Calculated properties

orthorhombic HfTe5 (space group Cmcm, no. 63), uniaxial strain ∥ [100]: -1.5%
functional: HSE06+D3(BJ)
calculated band gap: 0.00 eV
measured: unstrained HfTe5 (Cmcm): band gap 0.01 eV (single crystal, 4.2 K, magneto-infrared Landau level spectroscopy)

La2Cu6Ga (space group P-3m1)
functional: PBEsol
calculated band gap: 0.00 eV

orthorhombic Ca3SiO (space group Imma, no. 74), uniaxial strain ∥ [100]: +1%
functional: LDA
calculated band gap: 0.00 eV
measured: unstrained Ca3SiO (Imma): band gap 0.87 eV (powder, diffuse reflectance)

cubic TiRuRhAl (space group F-43m, no. 216)
functional: TPSS
remark: doubtful: the gap is so narrow that the bands may be crossed or inverted
calculated band gap: 0.02 eV

Ba2PdNiSb2 (space group P-6m2), -1.2% biaxial strain in the (0001) plane
functional: PBEsol
calculated band gap: 0.00 eV

Ga3AlTeSe3 (space group P3m1), +1% biaxial strain in the (0001) plane
functional: r2SCANh
calculated band gap: 1.28 eV

monoclinic SnSi4Ge4C (space group Cm, no. 8), (100) in-plane biaxial strain of +2.25%
functional: GFN1-xTB (tight binding)
calculated band gap: 0.00 eV

A15 Cr3Pt, under an applied pressure of 5 GPa
functional: PBEsol
calculated band gap: 0.00 eV

monoclinic ScO2 (space group C2/m, no. 12), (001) in-plane biaxial strain of +1.2%
functional: HSE12
calculated band gap: 5.79 eV

trigonal MgCd3Se3Te (space group P3m1, no. 156), in the MgZn3Se3Te lattice
functional: Hartree-Fock
calculated band gap: 7.24 eV

chalcopyrite AgAlSe2 (space group I-42d, no. 122), (001) in-plane biaxial strain of -1%
functional: DD-RSH-CAM
calculated band gap: 2.69 eV
measured: unstrained AgAlSe2 (I-42d): band gap 2.55 eV

Ca2WInO6 (space group Fm-3m), at 8 GPa
functional: TM
calculated band gap: 0.00 eV

hexagonal CrP2 (space group P6_3/mmc, no. 194)
functional: HSE06
calculated band gap: 0.68 eV

monoclinic Bi2Sb2STe5 (space group P2/m, no. 10), (001) in-plane biaxial strain of +0.5%
functional: r²SCAN
calculated band gap: 0.27 eV

cubic TiNb15 (space group Pm-3m, no. 221), (110) in-plane biaxial strain of +0.8%
functional: PBEsol
calculated band gap: 0.00 eV

wurtzite BeO, strained +1.8% in shear between [11-20] and [1-100]
functional: DSH
calculated band gap: 11.48 eV
measured: unstrained BeO (P63mc): band gap 10.59 eV (ground-state structure, not zinc-blende)

tetragonal Rh5GaP (space group P4/mmm, no. 123)
functional: r2SCAN+rVV10
calculated band gap: 0.00 eV

rhombohedral Zr2Ti2Ru3N7 (space group R3m, no. 160), (0001) in-plane biaxial strain of -0.5%
functional: r2SCAN+SOC
calculated band gap: 0.00 eV

Cd2InSbO6 (space group R3), +2.25% uniaxial strain along [0001]
functional: HSE06
calculated band gap: 2.30 eV

trigonal Ca3Ag2Zn2P4 (space group P-3m1, no. 164)
functional: HSE06
calculated band gap: 0.00 eV

tetragonal Cu2CdGeSe4, (100) in-plane biaxial strain of -1.5%
functional: PBEsol+D3(BJ)
calculated band gap: 0.00 eV
measured: unstrained Cu2CdGeSe4 (stannite, I-42m): band gap 1.29 eV (300 K, indirect)

C2H8FN4O4P (space group Cc), -2.4% uniaxial strain along [001], other dimensions held
functional: rVV10
calculated band gap: 4.84 eV

trigonal Cs2YScSe4 (space group P-3m1, no. 164)
functional: PBEsol
calculated band gap: 1.45 eV

monoclinic H4CdO2F2 (space group C2/m, no. 12), in the H4NiO2F2 lattice
functional: HSE06
calculated band gap: 5.83 eV